Relaxed structures from a DFT study of interstitial Fe in GaN (P63mc)

They can include metastable forms and reference structures, such as a clean host or a free molecule. Learned potentials proposed many of the starting structures, and made any amorphous part.

A periodic cell (FeGa36N36, charge +1, atomic moments summing to 2.8 μB), relaxed in r2SCAN with forces of up to 0.24 eV/Å left:
73
Lattice="9.5516 0 0 4.7758 8.2719 0 0 0 10.3689" pbc="T T T"
Fe 0.194 0.104 1.566
N 3.201 1.844 1.945
N 6.312 1.847 1.935
N 9.402 1.943 1.872
N 4.759 4.536 1.935
N 7.956 4.59 1.94
N 11.148 4.598 1.938
N 6.387 7.161 1.873
N 9.559 7.35 1.937
N 12.742 7.353 1.941
Ga 4.769 0.908 2.591
Ga 3.173 3.67 2.592
Ga 6.369 3.674 2.581
Ga 9.547 3.717 2.586
Ga 7.996 6.404 2.586
Ga 11.135 6.425 2.585
Ga 7.82 0.984 2.684
Ga 4.764 6.272 2.687
Ga 1.749 1.006 2.787
N 4.784 0.922 4.537
N 3.192 3.678 4.538
N 6.372 3.677 4.53
N 9.561 3.679 4.531
N 7.968 6.438 4.531
N 11.153 6.437 4.528
N 7.952 0.931 4.584
N 4.783 6.417 4.586
N 1.625 0.936 4.654
Ga 3.233 1.864 5.23
Ga 6.354 1.854 5.206
Ga 9.547 1.858 5.201
Ga 4.784 4.572 5.206
Ga 7.961 4.595 5.166
Ga 11.154 4.599 5.175
Ga 6.384 7.337 5.201
Ga 9.562 7.358 5.175
Ga 12.733 7.35 5.188
N 6.359 1.842 7.139
N 9.548 1.843 7.139
N 4.777 4.581 7.139
N 7.956 4.59 7.109
N 11.153 4.595 7.119
N 6.373 7.343 7.139
N 12.733 7.349 7.124
N 9.558 7.357 7.119
N 3.2 1.844 7.153
Ga 1.601 0.922 7.738
Ga 7.949 0.915 7.744
Ga 9.554 3.694 7.741
Ga 4.769 6.422 7.742
Ga 7.979 6.422 7.741
Ga 4.78 0.914 7.785
Ga 3.184 3.677 7.785
Ga 6.373 3.676 7.776
Ga 11.141 6.43 7.755
N 1.607 0.926 9.686
N 4.777 0.919 9.732
N 7.944 0.921 9.69
N 3.185 3.674 9.732
N 6.375 3.679 9.726
N 9.558 3.723 9.686
N 4.77 6.415 9.688
N 8.005 6.414 9.685
N 11.139 6.429 9.706
Ga 9.534 1.903 10.224
Ga 6.416 7.303 10.221
Ga 12.717 7.34 10.296
Ga 3.182 1.835 10.351
Ga 6.366 1.841 10.352
Ga 4.779 4.59 10.352
Ga 7.962 4.596 10.361
Ga 11.154 4.601 10.353
Ga 9.562 7.357 10.353

A periodic cell (FeGa36N36, charge +4, net moment 2 μB), relaxed in HSE06 with forces of up to 0.15 eV/Å left:
73
Lattice="9.5516 0 0 4.7758 8.2719 0 0 0 10.3689" pbc="T T T"
Ga 3.2 1.855 0.039
Ga 6.346 1.855 0.041
Ga 4.773 4.583 0.037
Ga 7.938 4.598 -0.001
Fe 9.539 0.109 0.965
N 9.55 1.675 1.877
N 7.94 4.596 1.948
N 11.146 4.591 1.945
N 6.226 7.428 1.89
N 9.541 7.37 1.946
N 12.857 7.423 1.885
N 3.191 1.85 1.978
N 6.345 1.852 1.979
N 4.768 4.58 1.976
Ga 4.767 0.937 2.635
Ga 3.191 3.673 2.635
Ga 6.346 3.676 2.637
Ga 9.54 3.755 2.614
Ga 7.99 6.416 2.609
Ga 11.085 6.413 2.613
Ga 1.713 0.958 2.732
Ga 7.82 0.958 2.734
Ga 4.768 6.324 2.715
N 9.545 3.661 4.523
N 11.152 6.449 4.523
N 7.938 6.45 4.523
N 1.59 0.925 4.612
N 4.772 0.937 4.569
N 7.951 0.924 4.614
N 3.19 3.675 4.568
N 6.352 3.675 4.57
N 4.77 6.43 4.607
Ga 9.547 1.847 5.225
Ga 3.197 1.855 5.241
Ga 6.344 1.855 5.243
Ga 4.771 4.583 5.241
Ga 7.934 4.596 5.167
Ga 11.159 4.594 5.166
Ga 6.362 7.349 5.223
Ga 12.73 7.348 5.224
Ga 9.545 7.377 5.172
N 7.937 4.597 7.104
N 11.148 4.595 7.103
N 9.542 7.365 7.111
N 3.173 1.837 7.192
N 6.364 1.837 7.196
N 9.544 1.849 7.193
N 4.767 4.599 7.193
N 6.363 7.349 7.179
N 12.723 7.348 7.181
Ga 1.59 0.911 7.75
Ga 9.542 3.736 7.688
Ga 7.983 6.419 7.711
Ga 11.102 6.418 7.709
Ga 4.768 0.915 7.795
Ga 7.949 0.911 7.75
Ga 3.172 3.681 7.793
Ga 6.363 3.682 7.794
Ga 4.769 6.436 7.765
N 9.546 3.807 9.662
N 8.038 6.391 9.677
N 11.055 6.392 9.675
N 1.538 0.89 9.829
N 4.774 0.924 9.755
N 8.013 0.886 9.84
N 3.178 3.683 9.753
N 6.367 3.682 9.755
N 4.771 6.509 9.815
Ga 9.552 2.05 10.066
Ga 6.53 7.25 10.216
Ga 12.563 7.244 10.21
Ga 11.155 4.597 10.364
Ga 9.547 7.374 10.364

A periodic cell (FeGa36N36, charge +4, net moment 4 μB), relaxed in HSE06 with forces of up to 0.20 eV/Å left:
73
Lattice="9.5516 0 0 4.7758 8.2719 0 0 0 10.3689" pbc="T T T"
Ga 3.188 1.848 0.015
Ga 6.351 1.849 0.015
Ga 4.77 4.581 0.011
Ga 7.945 4.597 0.007
Ga 11.15 4.598 0.006
Ga 9.548 7.371 0.005
Fe 9.541 0.037 1.191
N 6.318 7.386 1.939
N 12.777 7.393 1.933
N 9.543 1.792 1.958
N 3.197 1.856 1.961
N 6.336 1.857 1.962
N 4.767 4.575 1.958
N 7.946 4.597 1.951
N 11.14 4.596 1.95
N 9.543 7.363 1.951
Ga 4.766 0.926 2.611
Ga 3.178 3.679 2.611
Ga 6.356 3.68 2.61
Ga 9.543 3.704 2.596
Ga 7.974 6.425 2.594
Ga 11.108 6.423 2.596
Ga 1.723 0.993 2.739
Ga 7.814 1.001 2.743
Ga 4.776 6.292 2.725
N 9.548 3.674 4.533
N 7.947 6.449 4.529
N 11.15 6.449 4.53
N 1.598 0.932 4.619
N 4.773 0.936 4.555
N 7.948 0.933 4.622
N 3.189 3.679 4.555
N 6.357 3.68 4.554
N 4.774 6.434 4.61
Ga 3.208 1.862 5.237
Ga 6.344 1.862 5.238
Ga 9.553 1.863 5.224
Ga 4.776 4.584 5.232
Ga 7.955 4.607 5.168
Ga 11.154 4.606 5.167
Ga 6.379 7.356 5.223
Ga 9.553 7.373 5.17
Ga 12.724 7.354 5.222
N 7.941 4.596 7.106
N 11.145 4.596 7.106
N 9.543 7.365 7.111
N 3.177 1.841 7.173
N 6.355 1.843 7.172
N 9.544 1.85 7.175
N 4.767 4.594 7.167
N 6.365 7.349 7.167
N 12.72 7.348 7.168
Ga 9.538 3.715 7.72
Ga 7.973 6.418 7.731
Ga 11.099 6.416 7.729
Ga 1.585 0.915 7.762
Ga 4.759 0.913 7.8
Ga 7.939 0.917 7.757
Ga 3.165 3.674 7.798
Ga 6.355 3.675 7.8
Ga 4.763 6.425 7.765
N 4.769 0.921 9.745
N 3.172 3.679 9.743
N 6.367 3.68 9.744
N 9.546 3.771 9.679
N 8.022 6.4 9.686
N 11.073 6.401 9.686
N 1.558 0.905 9.768
N 7.975 0.911 9.758
N 4.772 6.452 9.758
Ga 9.543 1.996 10.127
Ga 6.487 7.272 10.191
Ga 12.61 7.278 10.173

A periodic cell (FeGa36N36, charge -2), relaxed in HSE06 with forces of up to 0.14 eV/Å left:
73
Lattice="9.5516 0 0 4.7758 8.2719 0 0 0 10.3689" pbc="T T T"
Ga 3.18 1.833 0.009
Ga 6.385 1.831 0.013
Ga 9.549 1.762 0.009
Ga 4.779 4.612 0.014
Ga 7.973 4.601 0.023
Ga 11.136 4.591 0.006
Ga 9.546 7.346 0.006
Ga 6.304 7.379 0.004
Ga 12.806 7.391 0.016
Fe 0.226 0.118 1.748
N 9.279 1.989 1.909
N 6.353 7 1.893
N 6.346 1.836 1.962
N 3.352 1.932 1.957
N 4.76 4.566 1.963
N 7.975 4.599 1.97
N 11.128 4.569 1.964
N 12.61 7.275 1.952
N 9.521 7.353 1.964
Ga 4.82 0.908 2.603
Ga 3.193 3.714 2.604
Ga 6.382 3.683 2.571
Ga 9.53 3.668 2.601
Ga 7.941 6.415 2.597
Ga 11.086 6.399 2.589
Ga 7.876 0.904 2.665
Ga 1.839 1.062 2.679
Ga 4.718 6.356 2.666
N 6.375 3.679 4.544
N 4.797 0.915 4.562
N 7.935 0.918 4.614
N 1.673 0.966 4.645
N 3.191 3.694 4.563
N 9.555 3.687 4.57
N 4.764 6.41 4.614
N 7.97 6.429 4.567
N 11.127 6.422 4.555
Ga 9.565 1.836 5.158
Ga 3.245 1.872 5.237
Ga 6.365 1.854 5.211
Ga 4.789 4.582 5.209
Ga 7.962 4.596 5.198
Ga 11.143 4.594 5.205
Ga 12.719 7.342 5.185
Ga 6.372 7.364 5.156
Ga 9.55 7.352 5.203
N 9.547 1.837 7.111
N 6.351 1.85 7.146
N 4.781 4.569 7.142
N 7.955 4.589 7.148
N 6.368 7.344 7.108
N 12.716 7.338 7.125
N 3.224 1.858 7.157
N 11.146 4.588 7.153
N 9.551 7.353 7.15
Ga 1.608 0.924 7.724
Ga 7.95 0.914 7.74
Ga 4.77 6.422 7.738
Ga 4.784 0.916 7.812
Ga 3.188 3.68 7.812
Ga 6.37 3.675 7.811
Ga 9.549 3.662 7.793
Ga 7.95 6.434 7.791
Ga 11.14 6.428 7.808
N 7.91 0.928 9.645
N 1.651 0.95 9.625
N 4.758 6.381 9.641
N 4.785 0.918 9.749
N 3.188 3.681 9.749
N 9.554 3.664 9.723
N 7.956 6.437 9.719
N 11.149 6.435 9.742
N 6.371 3.677 9.755

A periodic cell (FeGa36N36, charge -1, net moment 1 μB), relaxed in HSE06 with forces of up to 0.32 eV/Å left:
73
Lattice="9.5516 0 0 4.7758 8.2719 0 0 0 10.3689" pbc="T T T"
Fe 9.66 0.319 1.637
N 9.218 2.073 1.746
N 4.769 4.564 1.947
N 7.949 4.626 1.948
N 11.141 4.571 1.94
N 6.388 7.185 1.925
N 9.551 7.341 1.949
N 12.693 7.262 1.928
N 3.261 1.843 1.959
N 6.316 1.832 1.954
Ga 4.796 0.897 2.596
Ga 3.188 3.672 2.578
Ga 6.377 3.677 2.563
Ga 9.528 3.696 2.563
Ga 4.773 6.376 2.631
Ga 7.967 6.422 2.588
Ga 11.131 6.402 2.57
Ga 7.84 0.951 2.688
Ga 1.801 0.932 2.76
N 3.201 3.673 4.536
N 6.381 3.671 4.528
N 9.565 3.669 4.533
N 7.983 6.424 4.55
N 11.147 6.42 4.532
N 4.798 0.907 4.552
N 7.937 0.922 4.611
N 4.787 6.415 4.572
N 1.678 0.922 4.671
Ga 9.572 1.828 5.158
Ga 3.252 1.859 5.233
Ga 6.359 1.851 5.209
Ga 4.792 4.578 5.181
Ga 7.97 4.587 5.169
Ga 11.158 4.586 5.167
Ga 6.39 7.327 5.191
Ga 9.566 7.342 5.189
Ga 12.736 7.334 5.169
N 6.356 1.841 7.14
N 9.555 1.838 7.109
N 4.784 4.564 7.12
N 7.952 4.593 7.117
N 11.162 4.59 7.115
N 6.371 7.334 7.126
N 9.557 7.348 7.139
N 12.734 7.329 7.108
N 3.223 1.847 7.154
Ga 1.611 0.916 7.723
Ga 7.955 0.901 7.72
Ga 9.556 3.689 7.728
Ga 4.776 6.405 7.736
Ga 4.788 0.909 7.801
Ga 3.192 3.673 7.79
Ga 6.376 3.67 7.787
Ga 7.96 6.429 7.782
Ga 11.149 6.425 7.776
N 7.934 0.907 9.637
N 1.626 0.955 9.639
N 4.771 6.362 9.648
N 4.788 0.918 9.743
N 3.189 3.668 9.737
N 6.383 3.664 9.736
N 9.554 3.74 9.653
N 11.149 6.438 9.717
N 7.946 6.454 9.717
Ga 9.533 1.891 10.225
Ga 12.789 7.347 10.342
Ga 3.178 1.823 10.363
Ga 6.398 1.82 10.367
Ga 4.785 4.58 10.361
Ga 7.963 4.618 10.366
Ga 11.149 4.602 10.352
Ga 9.55 7.347 10.359
Ga 6.295 7.378 10.352

A periodic cell (FeGa36N36, charge -2, net moment 2 μB), relaxed in HSE06 with forces of up to 0.18 eV/Å left:
73
Lattice="9.5516 0 0 4.7758 8.2719 0 0 0 10.3689" pbc="T T T"
Fe 0.23 0.144 1.753
N 9.255 1.987 1.845
N 6.334 1.837 1.945
N 3.336 1.92 1.937
N 4.762 4.564 1.944
N 7.964 4.6 1.941
N 11.131 4.569 1.941
N 6.349 7.039 1.859
N 12.634 7.286 1.904
N 9.526 7.351 1.942
Ga 4.814 0.906 2.594
Ga 3.195 3.71 2.591
Ga 6.375 3.676 2.562
Ga 9.524 3.675 2.572
Ga 7.946 6.41 2.574
Ga 11.099 6.404 2.568
Ga 7.848 0.921 2.665
Ga 1.849 1.074 2.706
Ga 4.726 6.336 2.661
N 4.795 0.917 4.548
N 3.195 3.69 4.546
N 6.373 3.676 4.529
N 9.556 3.675 4.534
N 7.964 6.434 4.535
N 11.135 6.426 4.53
N 7.939 0.92 4.596
N 1.671 0.961 4.635
N 4.77 6.412 4.592
Ga 9.564 1.837 5.16
Ga 3.248 1.872 5.23
Ga 6.365 1.853 5.204
Ga 4.79 4.581 5.2
Ga 7.963 4.595 5.167
Ga 11.145 4.592 5.172
Ga 12.724 7.343 5.176
Ga 6.376 7.359 5.16
Ga 9.552 7.351 5.174
N 6.363 1.847 7.14
N 9.554 1.837 7.11
N 4.785 4.58 7.136
N 7.958 4.591 7.116
N 11.151 4.59 7.12
N 6.371 7.348 7.109
N 12.726 7.342 7.117
N 9.554 7.355 7.123
N 3.221 1.855 7.152
Ga 1.611 0.924 7.724
Ga 7.958 0.913 7.738
Ga 4.775 6.426 7.739
Ga 4.789 0.914 7.79
Ga 3.19 3.684 7.789
Ga 6.376 3.677 7.789
Ga 9.553 3.675 7.751
Ga 7.962 6.43 7.755
Ga 11.139 6.426 7.765
N 1.636 0.941 9.644
N 4.789 0.917 9.729
N 7.937 0.916 9.659
N 3.19 3.683 9.729
N 6.374 3.676 9.736
N 9.557 3.689 9.685
N 4.766 6.408 9.659
N 7.971 6.431 9.69
N 11.137 6.428 9.704
Ga 9.553 1.836 10.308
Ga 6.362 7.354 10.316
Ga 12.749 7.355 10.334
Ga 3.192 1.838 10.356
Ga 6.388 1.83 10.365
Ga 4.781 4.609 10.364
Ga 7.971 4.599 10.364
Ga 11.143 4.593 10.354
Ga 9.551 7.349 10.355

A periodic cell (FeGa36N36, charge +3, net moment 5 μB), relaxed in DD-RSH-CAM with forces of up to 0.13 eV/Å left:
73
Lattice="9.5516 0 0 4.7758 8.2719 0 0 0 10.3689" pbc="T T T"
Ga 3.212 1.838 0.009
Ga 6.375 1.838 0.01
Ga 4.794 4.575 0.009
Ga 7.966 4.583 -0.001
Fe 4.786 8.264 1.141
N 9.567 1.764 1.925
N 7.966 4.581 1.947
N 11.162 4.581 1.947
N 9.564 7.349 1.947
N 6.326 7.378 1.923
N 12.803 7.375 1.923
N 3.217 1.84 1.959
N 6.359 1.841 1.959
N 4.789 4.56 1.959
Ga 4.788 0.914 2.613
Ga 3.201 3.663 2.613
Ga 6.377 3.664 2.614
Ga 9.564 3.689 2.594
Ga 7.993 6.412 2.594
Ga 11.134 6.411 2.595
Ga 1.738 0.986 2.739
Ga 7.838 0.987 2.741
Ga 4.789 6.268 2.739
N 9.57 3.658 4.527
N 7.966 6.434 4.526
N 11.173 6.434 4.527
N 1.617 0.918 4.617
N 4.794 0.923 4.553
N 7.969 0.918 4.618
N 3.21 3.666 4.553
N 6.378 3.666 4.554
N 4.794 6.417 4.617
Ga 3.225 1.846 5.233
Ga 6.36 1.846 5.234
Ga 9.569 1.847 5.219
Ga 4.793 4.561 5.234
Ga 7.969 4.585 5.16
Ga 11.17 4.584 5.16
Ga 6.397 7.339 5.219
Ga 12.741 7.339 5.22
Ga 9.569 7.357 5.16
N 7.962 4.579 7.104
N 11.166 4.579 7.103
N 9.564 7.353 7.104
N 3.201 1.829 7.174
N 6.377 1.83 7.175
N 9.564 1.837 7.173
N 4.789 4.58 7.175
N 6.388 7.337 7.172
N 12.741 7.337 7.174
Ga 1.612 0.912 7.748
Ga 7.967 0.912 7.749
Ga 9.565 3.707 7.706
Ga 4.79 6.416 7.75
Ga 8.008 6.403 7.707
Ga 11.122 6.403 7.706
Ga 4.789 0.903 7.786
Ga 3.192 3.669 7.785
Ga 6.386 3.669 7.786
N 4.794 0.909 9.743
N 3.199 3.672 9.743
N 6.39 3.671 9.743
N 9.568 3.764 9.671
N 8.056 6.38 9.672
N 11.083 6.381 9.672
N 1.58 0.895 9.764
N 8.01 0.894 9.768
N 4.794 6.462 9.768
Ga 9.571 2 10.147
Ga 12.608 7.261 10.15
Ga 6.53 7.263 10.151
Ga 11.171 4.583 10.367
Ga 9.569 7.357 10.367

A periodic cell (FeGa36N36, charge +1, net moment 3 μB), relaxed in DD-RSH-CAM:
73
Lattice="9.5516 0 0 4.7758 8.2719 0 0 0 10.3689" pbc="T T T"
Fe 7.957 8.249 0.989
N 6.377 1.822 1.944
N 9.532 1.822 1.943
N 4.771 4.572 1.939
N 7.954 4.555 1.943
N 11.139 4.572 1.94
N 12.731 7.329 1.939
N 3.178 1.845 1.964
N 6.338 7.314 1.962
N 9.573 7.312 1.964
Ga 1.52 0.935 2.647
Ga 4.838 0.934 2.648
Ga 7.955 0.895 2.583
Ga 3.18 3.669 2.59
Ga 6.362 3.653 2.583
Ga 9.548 3.653 2.584
Ga 7.955 6.333 2.648
Ga 4.759 6.403 2.589
Ga 11.153 6.403 2.59
N 7.96 0.903 4.534
N 3.184 3.657 4.538
N 6.371 3.654 4.534
N 9.548 3.654 4.534
N 4.776 6.413 4.537
N 11.144 6.413 4.538
N 1.586 0.903 4.569
N 4.782 0.903 4.571
N 7.96 6.406 4.57
Ga 3.183 1.825 5.181
Ga 6.379 1.825 5.189
Ga 9.539 1.825 5.189
Ga 4.78 4.572 5.16
Ga 7.959 4.561 5.189
Ga 11.138 4.572 5.16
Ga 6.36 7.329 5.181
Ga 9.557 7.328 5.181
Ga 12.735 7.338 5.159
N 3.178 1.817 7.138
N 6.367 1.815 7.136
N 9.541 1.815 7.137
N 4.777 4.566 7.107
N 7.954 4.564 7.137
N 11.13 4.566 7.108
N 6.358 7.325 7.138
N 9.55 7.324 7.138
N 12.73 7.336 7.107
Ga 1.581 0.897 7.748
Ga 4.777 0.897 7.748
Ga 3.179 3.673 7.715
Ga 4.752 6.398 7.715
Ga 7.955 6.402 7.748
Ga 11.157 6.398 7.715
Ga 7.955 0.893 7.766
Ga 6.362 3.652 7.766
Ga 9.547 3.652 7.766
N 1.588 0.901 9.719
N 4.78 0.9 9.719
N 7.959 0.894 9.723
N 3.182 3.727 9.671
N 6.364 3.657 9.723
N 9.553 3.657 9.723
N 4.714 6.377 9.672
N 7.959 6.409 9.718
N 11.203 6.376 9.672
Ga 3.183 1.959 10.242
Ga 6.242 7.26 10.242
Ga 9.674 7.261 10.24
Ga 6.373 1.82 10.359
Ga 9.544 1.82 10.359
Ga 4.78 4.57 10.359
Ga 7.958 4.567 10.359
Ga 11.135 4.57 10.36
Ga 12.734 7.338 10.359

A periodic cell (FeGa36N36, charge +4, net moment 2 μB), relaxed in DD-RSH-CAM:
73
Lattice="9.5516 0 0 4.7758 8.2719 0 0 0 10.3689" pbc="T T T"
Ga 3.189 1.847 0.036
Ga 6.345 1.846 0.031
Ga 4.769 4.585 0.024
Ga 7.941 4.597 0.01
Ga 11.15 4.597 0.005
Ga 9.545 7.367 0.001
Fe 9.537 0.068 0.98
N 9.544 1.808 1.936
N 6.304 7.388 1.929
N 9.544 7.368 1.95
N 12.822 7.407 1.912
N 3.19 1.85 1.976
N 6.343 1.851 1.973
N 4.768 4.58 1.968
N 7.946 4.599 1.954
N 11.144 4.601 1.952
Ga 4.767 0.934 2.622
Ga 3.185 3.676 2.615
Ga 6.354 3.677 2.612
Ga 9.542 3.688 2.596
Ga 7.962 6.423 2.599
Ga 11.086 6.409 2.608
Ga 1.677 0.98 2.712
Ga 7.859 0.997 2.718
Ga 4.78 6.33 2.704
N 9.551 3.678 4.538
N 7.949 6.45 4.532
N 11.155 6.452 4.529
N 1.595 0.93 4.611
N 4.773 0.94 4.565
N 7.954 0.932 4.614
N 3.191 3.677 4.56
N 6.356 3.677 4.559
N 4.775 6.433 4.606
Ga 3.199 1.857 5.236
Ga 6.356 1.859 5.236
Ga 9.555 1.862 5.224
Ga 4.781 4.594 5.234
Ga 7.957 4.609 5.167
Ga 11.159 4.606 5.168
Ga 6.375 7.358 5.221
Ga 9.552 7.378 5.17
Ga 12.736 7.359 5.221
N 7.936 4.594 7.103
N 11.147 4.595 7.104
N 9.541 7.364 7.108
N 3.17 1.835 7.184
N 6.36 1.836 7.182
N 9.541 1.848 7.181
N 4.766 4.594 7.174
N 6.363 7.348 7.173
N 12.72 7.348 7.175
Ga 9.539 3.714 7.712
Ga 7.974 6.418 7.722
Ga 11.099 6.416 7.718
Ga 1.574 0.908 7.779
Ga 4.761 0.91 7.8
Ga 7.947 0.911 7.773
Ga 3.166 3.669 7.8
Ga 6.356 3.669 7.801
Ga 4.764 6.428 7.776
N 4.765 0.918 9.748
N 3.171 3.675 9.747
N 6.365 3.676 9.748
N 9.543 3.796 9.666
N 8.037 6.386 9.675
N 11.053 6.388 9.674
N 1.543 0.891 9.804
N 7.985 0.897 9.797
N 4.771 6.468 9.774
Ga 9.54 2.049 10.169
Ga 6.523 7.244 10.225
Ga 12.572 7.249 10.187

A periodic cell (FeGa36N36, charge +4, net moment 4 μB), relaxed in DD-RSH-CAM with forces of up to 0.28 eV/Å left:
73
Lattice="9.5516 0 0 4.7758 8.2719 0 0 0 10.3689" pbc="T T T"
Ga 3.189 1.849 0.021
Ga 6.357 1.846 0.023
Ga 4.771 4.591 0.02
Ga 7.943 4.595 0.007
Ga 11.149 4.595 0.006
Ga 9.546 7.371 0.005
Fe 9.537 0.025 1.099
N 9.544 1.786 1.93
N 6.303 7.394 1.921
N 12.775 7.387 1.925
N 3.193 1.851 1.967
N 6.337 1.853 1.969
N 4.766 4.574 1.966
N 7.942 4.595 1.952
N 11.141 4.594 1.952
N 9.54 7.365 1.952
Ga 4.765 0.93 2.614
Ga 3.18 3.675 2.611
Ga 6.353 3.676 2.611
Ga 9.543 3.703 2.591
Ga 7.969 6.428 2.591
Ga 11.114 6.428 2.593
Ga 1.704 0.993 2.73
Ga 7.826 0.993 2.732
Ga 4.766 6.3 2.722
N 9.548 3.671 4.531
N 7.942 6.451 4.528
N 11.153 6.451 4.53
N 1.598 0.933 4.616
N 4.774 0.938 4.559
N 7.951 0.931 4.618
N 3.19 3.679 4.558
N 6.355 3.678 4.559
N 4.773 6.434 4.61
Ga 3.206 1.86 5.238
Ga 6.351 1.858 5.242
Ga 9.553 1.859 5.225
Ga 4.777 4.59 5.238
Ga 7.957 4.61 5.166
Ga 11.155 4.61 5.165
Ga 6.375 7.358 5.224
Ga 9.555 7.373 5.165
Ga 12.727 7.357 5.226
N 7.942 4.596 7.102
N 11.145 4.595 7.103
N 9.543 7.365 7.104
N 3.18 1.842 7.178
N 6.361 1.841 7.18
N 9.544 1.848 7.178
N 4.769 4.597 7.176
N 12.72 7.35 7.177
N 6.364 7.351 7.174
Ga 9.539 3.713 7.715
Ga 7.976 6.419 7.72
Ga 11.097 6.416 7.72
Ga 1.586 0.919 7.77
Ga 4.762 0.912 7.801
Ga 7.946 0.917 7.774
Ga 3.165 3.674 7.8
Ga 6.356 3.673 7.803
Ga 4.763 6.431 7.772
N 4.773 0.923 9.75
N 3.177 3.683 9.748
N 6.365 3.681 9.749
N 9.544 3.782 9.671
N 8.035 6.39 9.675
N 11.055 6.39 9.676
N 1.551 0.902 9.78
N 7.999 0.897 9.788
N 4.771 6.481 9.78
Ga 9.551 2.026 10.157
Ga 6.517 7.264 10.183
Ga 12.575 7.258 10.177

A periodic cell (FeGa36N36, charge -2), relaxed in DD-RSH-CAM with forces of up to 0.20 eV/Å left:
73
Lattice="9.5516 0 0 4.7758 8.2719 0 0 0 10.3689" pbc="T T T"
Ga 3.188 1.839 0.014
Ga 6.388 1.831 0.019
Ga 4.782 4.615 0.019
Ga 7.971 4.602 0.022
Ga 11.137 4.589 0.003
Ga 9.544 7.349 0.004
Fe 0.229 0.114 1.788
N 6.321 6.908 1.842
N 9.189 2.001 1.859
N 12.667 7.308 1.945
N 6.329 1.833 1.968
N 3.372 1.944 1.959
N 4.748 4.551 1.968
N 7.975 4.598 1.969
N 11.129 4.571 1.966
N 9.525 7.35 1.966
Ga 4.815 0.909 2.611
Ga 3.193 3.709 2.612
Ga 6.377 3.68 2.567
Ga 9.519 3.662 2.587
Ga 7.93 6.409 2.584
Ga 11.108 6.411 2.577
Ga 7.856 0.931 2.68
Ga 1.861 1.073 2.683
Ga 4.731 6.322 2.682
N 6.375 3.679 4.544
N 11.134 6.426 4.546
N 4.796 0.916 4.57
N 7.935 0.925 4.622
N 3.192 3.693 4.572
N 9.558 3.684 4.561
N 4.769 6.407 4.622
N 7.969 6.434 4.558
N 1.678 0.971 4.666
Ga 9.57 1.838 5.165
Ga 6.362 1.857 5.218
Ga 4.79 4.578 5.216
Ga 7.963 4.597 5.188
Ga 11.143 4.595 5.198
Ga 12.723 7.345 5.186
Ga 6.377 7.369 5.16
Ga 9.552 7.351 5.196
Ga 3.248 1.873 5.252
N 9.547 1.838 7.12
N 4.783 4.569 7.148
N 7.956 4.59 7.141
N 11.147 4.592 7.15
N 6.368 7.345 7.114
N 12.717 7.339 7.124
N 9.553 7.353 7.148
N 3.228 1.861 7.172
N 6.353 1.853 7.153
Ga 1.61 0.926 7.73
Ga 7.951 0.915 7.741
Ga 4.77 6.422 7.736
Ga 4.788 0.916 7.814
Ga 3.189 3.683 7.815
Ga 6.373 3.677 7.813
Ga 9.55 3.666 7.787
Ga 7.953 6.434 7.784
Ga 11.141 6.429 7.803
N 7.913 0.92 9.649
N 1.649 0.953 9.641
N 4.751 6.387 9.642
N 9.556 3.671 9.717
N 7.961 6.439 9.714
N 11.147 6.435 9.744
N 4.789 0.918 9.752
N 3.19 3.686 9.752
N 6.373 3.677 9.759
Ga 9.542 1.771 10.361
Ga 6.304 7.371 10.358
Ga 12.791 7.382 10.359

A periodic cell (FeGa36N36, charge -2, net moment 2 μB), relaxed in DD-RSH-CAM with forces of up to 0.14 eV/Å left:
73
Lattice="9.5516 0 0 4.7758 8.2719 0 0 0 10.3689" pbc="T T T"
Ga 3.159 1.817 0.046
Ga 6.358 1.837 0.031
Ga 4.769 4.59 0.032
Ga 7.971 4.59 0.024
Ga 11.147 4.595 0.01
Ga 9.557 7.35 0.009
Fe 0.203 0.037 1.415
N 6.42 6.985 1.775
N 9.389 2.007 1.864
N 12.706 7.344 1.931
N 3.168 1.838 2.007
N 6.324 1.837 1.979
N 4.749 4.538 1.98
N 7.977 4.582 1.97
N 11.151 4.609 1.963
N 9.56 7.354 1.962
Ga 4.757 0.914 2.616
Ga 3.17 3.669 2.621
Ga 6.375 3.675 2.593
Ga 9.555 3.721 2.612
Ga 7.984 6.406 2.592
Ga 11.146 6.438 2.599
Ga 7.91 0.972 2.664
Ga 4.806 6.334 2.678
Ga 1.607 1.022 2.8
N 4.781 0.93 4.569
N 7.958 0.938 4.592
N 3.191 3.685 4.575
N 6.373 3.68 4.551
N 9.561 3.69 4.568
N 4.788 6.418 4.6
N 7.963 6.449 4.553
N 11.152 6.443 4.551
N 1.63 0.969 4.71
Ga 6.362 1.854 5.215
Ga 9.546 1.864 5.233
Ga 4.787 4.579 5.218
Ga 7.959 4.604 5.178
Ga 11.155 4.607 5.194
Ga 6.379 7.361 5.211
Ga 9.561 7.363 5.184
Ga 12.742 7.359 5.187
Ga 3.231 1.871 5.264
N 7.954 4.589 7.122
N 11.158 4.598 7.141
N 9.563 7.367 7.131
N 12.734 7.357 7.134
N 3.199 1.845 7.2
N 6.36 1.845 7.163
N 9.547 1.844 7.176
N 4.778 4.581 7.16
N 6.372 7.346 7.163
Ga 7.987 6.42 7.735
Ga 1.595 0.917 7.791
Ga 4.781 0.918 7.816
Ga 7.947 0.918 7.776
Ga 3.187 3.678 7.819
Ga 6.373 3.678 7.804
Ga 9.553 3.698 7.754
Ga 4.765 6.422 7.759
Ga 11.141 6.434 7.762
N 1.588 0.896 9.748
N 7.931 0.915 9.721
N 9.559 3.726 9.685
N 4.745 6.407 9.698
N 8.036 6.388 9.662
N 11.119 6.417 9.708
N 4.765 0.917 9.766
N 3.179 3.66 9.766
N 6.37 3.679 9.758
Ga 6.442 7.231 10.234
Ga 9.518 1.922 10.281
Ga 12.68 7.322 10.315
